Calculated properties

[r2SCAN+U] 4H-SrMnO3 in P63/mmc: atomic volume = 11.7 Å^3/atom; vs experiment: volume = 11.64 Å³/atom (diffraction)